chalcopyrite MgSiAs2 by r²SCAN → V/N 23.4 A^3/atom
Mg2Hf (I4/mmm) by r²SCAN → V/N 21.7 A^3/atom
La4Ac2TlIn (P4/mmm) by r2SCAN+rVV10 → V/N 33.8 A^3/atom
monoclinic Na2CO3 by HSE → V/N 11.6 A^3/atom; vs measured: volume 11.39 Å³/atom (110 K, diffraction)
KCa3NbN4 (I4_1/a) by r2SCANh → V/N 18.2 A^3/atom
ScPtAs (F-43m) by r²SCAN → V/N 19.2 A^3/atom
Sn2SiO4 (Cmcm) by r2SCAN+rVV10 → V/N 17.0 A^3/atom
KNa2H3 (C2/m) by r2SCAN+rVV10 → V/N 16.4 A^3/atom
Li13(PNO3)(PO4)3 (Pm) by r2SCAN+rVV10 → V/N 9.5 A^3/atom
Cd2BiI (R-3m) by r²SCAN → V/N 38.6 A^3/atom
AgSbTe2 (R-3m) by r2SCAN+rVV10 → V/N 27.9 A^3/atom; vs measured: AgSbTe2 (P4/mmm): volume 27.91 Å³/atom (293 K, diffraction)
ScAlGe (Cmcm) by r²SCAN → V/N 17.9 A^3/atom